DFT results

Ba1 Lu2 O4 in Cmcm, orthorhombic by HSE06 hybrid DFT -> formation energy -3.33 eV/atom
Bi2 Br9 Cd2 I3 Mg1 in P31m, trigonal by HSEsol -> formation energy -0.93 eV/atom
zincblende ScP by r2SCAN+rVV10 -> formation energy -1.13 eV/atom [measured: ScP (Fm-3m): formation enthalpy = -1.78 eV/atom (298 K, Knudsen effusion at 1767-2209 K)]
Cs3 Na1 S8 W2 in P-3m1, trigonal by r2SCAN meta-GGA -> formation energy -1.16 eV/atom
Ga11 O24 Tl5 in I4$_1$22, tetragonal, ISPIN = 1 by r2SCAN meta-GGA -> formation energy -1.62 eV/atom
Bi1 O3 Sc1 in I4/m, tetragonal by r2SCAN meta-GGA -> formation energy -2.50 eV/atom
Ta3Ir4Ga in P2/m by r2SCAN meta-GGA -> formation energy -0.58 eV/atom
Mn3 O8 P2 in P2$_1$/c, monoclinic by r2SCAN+U -> formation energy -2.43 eV/atom [measured: Mn3 O8 P2 (phase not stated): formation enthalpy = -3116.7 kJ/mol (298 K, crystalline)]
Se2 Sn1 in Pca2$_1$, orthorhombic by r2SCAN+rVV10 -> formation energy -0.37 eV/atom [measured: Se2 Sn1 (P-3m1): formation enthalpy = -121.34 kJ/mol]
N1 Ti1 by r2SCAN meta-GGA -> formation energy -1.94 eV/atom [measured: formation enthalpy = -1.74 eV/atom (NaCl type, 298 K)]
In17TaSb6S36 in Pm by HSEsol -> formation energy -0.56 eV/atom
Al1 Ga1 S3 in Cmc2$_1$, orthorhombic by r2SCAN+rVV10 -> formation energy -1.03 eV/atom
Ge6 Po1 S23 Si6 in P1, triclinic by r2SCANh -> formation energy -0.55 eV/atom
Gd2IrTe in P21/m by r2SCAN+rVV10 -> formation energy -1.20 eV/atom
Bi1 Pb1 in Cmcm, orthorhombic by r2SCAN+rVV10 -> formation energy 0.06 eV/atom
Mg8 Ni15 O24 Pd1 in Cmm2, orthorhombic by r2SCAN+U -> formation energy -1.79 eV/atom